Calculated properties

When rhombohedral CrMoF6 (space group No. 148) is calculated with r2SCAN+U, the theoretical least direct gap is 3.82 eV and the theoretical band gap with spin-orbit coupling is 3.03 eV. When monoclinic RhSnTe (space group No. 14) is calculated with hybrid DFT (HSE06), the theoretical least direct gap is 0.65 eV. When hexagonal Sn5W8O22 (space group No. 176) is calculated with r2SCAN+U, the theoretical least direct gap is 1.81 eV. When monoclinic LiInSi2O6 (space group No. 15) is calculated with hybrid DFT (HSE06), the theoretical least direct gap is 5.93 eV. We ran hybrid DFT (HSE06) on tetragonal Sr5Mn5O13 (space group No. 83) and found that its theoretical least direct gap is 2.20 eV, its density is 5.44 g/cm³ and its energy above competing phases is 7 meV/atom. We ran r2SCANh on Rh2O3(II)-type Al2O3 and found that its theoretical least direct gap is 7.58 eV, its density is 4.11 g/cm³ and its energy above competing phases is 104 meV/atom. Experimentally, Al2O3 (R-3c) has a density of 3.95 g/cm³ (fiber FP). Experimentally, Al2O3 (alpha (corundum), R-3c) has an optical gap of 8.7 eV (optical absorption). When tetragonal Sr2H2ICl (space group No. 99) is calculated with hybrid DFT (HSE06), the theoretical least direct gap is 4.98 eV. When tetragonal Sr2YOsO6 (space group No. 128) is calculated with hybrid DFT (HSE06), the theoretical least direct gap is 2.45 eV. We ran hybrid DFT (HSE06) on tetragonal HfNbO4 (space group No. 109) and found that its theoretical least direct gap is 1.53 eV. We ran hybrid DFT (HSE06) on anti-Ruddlesden–Popper Ba4As2O and found that its theoretical least direct gap is 1.23 eV. When tetragonal CuHg2GaS4 (space group No. 121) is calculated with hybrid DFT (HSE06), the theoretical least direct gap is 1.11 eV, the theoretical band gap with spin-orbit coupling is 1.09 eV, the density is 6.18 g/cm³ and the energy above competing phases is 19 meV/atom. We ran hybrid DFT (HSE06) on cubic ZnBe3Te4 (space group No. 215) and found that its theoretical least direct gap is 2.71 eV.